First-principles data

Q: What does DFT-PBE give for rhombohedral Mg3Zn4O7 in R3m (R3m-ordered, unlike-pair fraction 43%)?
A: The mean atomic volume is 12 Å³/atom.

Q: What does DFT-PBEsol give for C2/c clinoferrosilite (ferrous metasilicate) (FM state)?
A: The mean atomic volume is 11 Å³/atom.
When FeSiO3 (Pbca) is measured, the volume is 10.94 Å³/atom (297 K, diffraction).

Task: estimate the PBE+D3(BJ) result for trigonal VSnSe4 in P-3m1 ((0001)-plane biaxial strain: -2.4%).
Answer: mean atomic volume 22 Å³/atom

Q: What does DFT-PBE give for cubic ordered In0.75Ga0.25As in P-43m?
A: The mean atomic volume is 28 Å³/atom.

Task: estimate the DFT-PBEsol result for tetragonal ordered PbHf0.5Ti0.5O3 in P4/mmm.
Answer: mean atomic volume 13 Å³/atom

Q: What does rev-vdW-DF2 give for orthorhombic molybdic oxide in Cmcm (at a pressure of 4 GPa)?
A: The mean atomic volume is 12 Å³/atom.
When MoO3 (Pnma) at ambient pressure is measured, the volume is 12.69 Å³/atom (diffraction).

Task: estimate the DFT (LDA) result for ThPd2H2 in P6/mmm.
Answer: mean atomic volume 13 Å³/atom

Task: estimate the PET-OMat-S (machine-learned potential) result for tetragonal ordered Ba0.5Sr0.5HfO3 in P4/mmm (ε_[110] = -1.2%, uniaxial).
Answer: mean atomic volume 14 Å³/atom

Task: estimate the DFT-PBE result for cuprostibite (dicopper antimonide) ((001)-plane biaxial strain: -1.5%).
Answer: mean atomic volume 16 Å³/atom
As measured, unstrained Cu2Sb (P4/nmm) has a volume of 16.28 Å³/atom (diffraction).

Task: estimate the PBE+D3(BJ) result for YSb3Te6 in R3m.
Answer: mean atomic volume 32 Å³/atom

Task: estimate the PET-OMat-S+D3(BJ) (machine-learned potential) result for tetragonal Ba4PbSn5O15 in P4/mmm.
Answer: mean atomic volume 14 Å³/atom

Q: What does DFT-PBEsol give for orthorhombic ordered Sn0.5Ge0.5O2 in Pmn21 (ε_[100] = +3%, uniaxial)?
A: The mean atomic volume is 11 Å³/atom.

Task: estimate the PET-OMAD-S (machine-learned potential) result for trigonal ordered In0.25Ga0.25Al0.5N in P3m1 (ε_[1-100] = -1%, uniaxial).
Answer: mean atomic volume 12 Å³/atom

Task: estimate the DFT (LDA) result for orthorhombic ordered Hf0.75Zr0.25O2 in Pmm2.
Answer: mean atomic volume 11 Å³/atom

Task: estimate the PET-OMat-S (machine-learned potential) result for trigonal AgNiSb2 in P-3m1.
Answer: mean atomic volume 21 Å³/atom

Q: What does DFT-PBE give for hexagonal TbFe3Ni6P5 in P63/mmc?
A: The mean atomic volume is 13 Å³/atom.

Task: estimate the DFT-PBEsol result for orthorhombic Zn2CrGe2 in Imm2.
Answer: mean atomic volume 16 Å³/atom

Q: What does DFT-r2SCAN give for tetragonal ThPt2Ge2 in P4/nmm ((001)-plane biaxial strain: -1%)?
A: The mean atomic volume is 19 Å³/atom.

Task: estimate the MACE-MPA-0 (machine-learned potential) result for Nb2WTiO8 in Pm.
Answer: mean atomic volume 12 Å³/atom

Task: estimate the DFT-PBEsol result for cotunnite-type tin(II) chloride in Pnma.
Answer: mean atomic volume 25 Å³/atom
Experiment gives it a volume of 26.49 Å³/atom (diffraction).

Task: estimate the DFT-PBEsol result for monoclinic Ru3Al4 in Cm.
Answer: mean atomic volume 15 Å³/atom

Task: estimate the DFT-PBEsol result for hexagonal InGaO3 (ε_[0001] = +1.5%, uniaxial).
Answer: mean atomic volume 12 Å³/atom
When unstrained InGaO3 (P63/mmc) is measured, the volume is 11.42 Å³/atom (diffraction).

Q: What does DFT (LDA) give for rhombohedral InGaCdO4 in R3m?
A: The mean atomic volume is 13 Å³/atom.

Task: estimate the DFT-PBE result for trigonal Al3NPAs in P3m1.
Answer: mean atomic volume 18 Å³/atom